{"formula": "CoNiP", "sg": "P4/nmm, No. 129", "xc": "PBEsol", "K0 [GPa]": 240}
{"formula": "Ca4ZnPb2", "sg": "R-3m", "xc": "PBEsol", "elastic stiffness c44 [GPa]": 22.52, "polycrystalline Poisson's ratio ν (Hill average)": 0.214, "polycrystalline longitudinal elastic wave velocity vl [km/s]": 3.606, "polycrystalline transverse sound velocity [km/s]": 2.175, "Debye temperature derived from elastic moduli [K]": 229.4}
{"formula": "CuO2V", "sg": "P6_3/mmc, No. 194", "xc": "PBEsol", "atomic volume [Å3/atom]": 10}
{"formula": "Br4Na2Sn", "sg": "Cmmm, No. 65", "xc": "LDA", "atomic volume [Å3/atom]": 28}
{"formula": "Fe3Co4Pt3", "sg": "P3m1", "xc": "vdW-DF2", "theoretical energy gap [eV]": 0.0}
{"formula": "L10 RhV", "case": "at 12 GPa", "xc": "HSE06", "D(E) averaged from about 0.2 eV below to about 0.2 eV above EF [states/eV per atom]": 0.738, "mean Fermi velocity ⟨vF⟩ [10⁵ m/s]": 6.246}
{"formula": "Ag4Al3Cu5", "sg": "P3m1, No. 156", "xc": "HSE06", "D(E) averaged from about 0.4 eV below to about 0.4 eV above EF [states/eV per atom]": 0.221}
{"formula": "LaPt5", "sg": "R3m, No. 160", "xc": "PBEsol", "mass per unit volume [g cm⁻³]": 17.39, "avg. NN distance rNN [Å]": 2.794, "a [Å]": 5.319, "cell parameter along the c axis [Å]": 13.03, "avg. NN distance at the La site (16 neighbors) [Å]": 3.154}
{"formula": "bismuthinite (Bi2S3)", "sg": "Pnma", "xc": "rev-vdW-DF2", "theoretical energy gap [eV]": 1.2, "experiment": "band gap = 1.3 eV (298 K)"}
{"formula": "ordered Al0.5Ga0.5", "sg": "Cmcm, No. 63", "xc": "HSE06", "remark": "doubtful: it relaxed to a cell whose proportions differ from the given one's by over 8%", "heat of formation [eV/atom]": 0.2}
{"formula": "Fe2MnTi", "sg": "P4/mmm, No. 123", "xc": "PBEsol", "mass per unit volume [g cm⁻³]": 7.727, "avg. NN distance rNN [Å]": 2.465, "a [Å]": 3.996, "cell parameter along the c axis [Å]": 2.886, "avg. NN distance at the Fe site (14 neighbors) [Å]": 2.628}
{"formula": "Al4RhRu", "sg": "Cmmm, No. 65", "xc": "RPA@r²SCAN", "heat of formation [eV/atom]": -0.7}
{"formula": "Pu4BiP3", "sg": "Pm-3m", "xc": "PET-OMat-S (machine-learned potential)", "remark": "without LO-TO splitting", "ω_max(Γ) [cm-1]": 194}
{"formula": "α-oxygen", "case": "at 1.5 GPa", "xc": "r²SCAN+D3(BJ)", "remark": "doubtful", "hole effective mass (harmonic mean over directions) [m₀]": 4.001}
{"formula": "K3Tl2Br5", "sg": "I4/mmm", "xc": "PBEsol", "hole effective mass (harmonic mean over directions) [m₀]": 0.514}
{"formula": "potassium niobium oxide (KNbO3)", "sg": "P4mm, No. 99", "case": "+2% biaxial (110) strain at constant perpendicular cell length", "xc": "PET-OMAD-S+D3(BJ) (machine-learned potential)", "strain energy Es [meV per atom]": 9.866, "average in-plane stress (σxx + σyy)/2 (tensile > 0) [GPa]": 5.901}
{"formula": "tungsten(IV) oxide (WO2)", "sg": "Fm-3m, No. 225", "xc": "rev-vdW-DF2", "atomic volume [Å3/atom]": 10, "experiment": "WO2 (P21/c): volume = 11.09 Å³/atom (diffraction)"}
{"formula": "Ru8W", "sg": "I4/mmm, No. 139", "xc": "r²SCAN+D3(BJ)+SOC", "D(E) averaged from about 0.2 eV below to about 0.2 eV above EF [states/eV per atom]": 1.037}
{"formula": "AsGaS4", "sg": "I-4, No. 82", "xc": "r2SCAN", "polycrystalline shear modulus in the Voigt-Reuss-Hill approximation [GPa]": 15.28, "VRH-averaged elastic modulus E [GPa]": 37.55, "elastic stiffness c11 [GPa]": 40.87, "elastic stiffness c12 [GPa]": 2.06, "elastic stiffness c13 [GPa]": 23.83}
{"formula": "BeCdHg3Te5", "sg": "R3m, No. 160", "xc": "HSE06", "remark": "doubtful: it includes the strain energy of another functional's geometry", "heat of formation [eV/atom]": -0.3}
{"formula": "Cd2PtO4", "sg": "Cmmm", "xc": "BEEF-vdW", "polycrystalline shear modulus in the Voigt-Reuss-Hill approximation [GPa]": 40.42, "VRH-averaged elastic modulus E [GPa]": 106.6, "polycrystalline Poisson's ratio ν (Hill average)": 0.318, "polycrystalline longitudinal elastic wave velocity vl [km/s]": 4.449, "polycrystalline transverse sound velocity [km/s]": 2.297}
{"formula": "Fe4ReV", "sg": "F-43m, No. 216", "xc": "SevenNet-0 (machine-learned potential)", "K0 [GPa]": 357}
{"formula": "Y3Ru2Zn4", "sg": "C2/m", "case": "+1% biaxial strain in the (001) plane", "xc": "r2SCAN", "D(E) averaged from about 0.2 eV below to about 0.2 eV above EF [states/eV per atom]": 0.592, "strain energy Es [meV per atom]": 1.421, "average in-plane stress (σxx + σyy)/2 (tensile > 0) [GPa]": 1.110}
{"formula": "ordered Mg0.25Zn0.75Se", "sg": "P3m1, No. 156", "case": "same cell size and shape as MgZn3S4", "xc": "PBEsol", "theoretical energy gap [eV]": 2.0}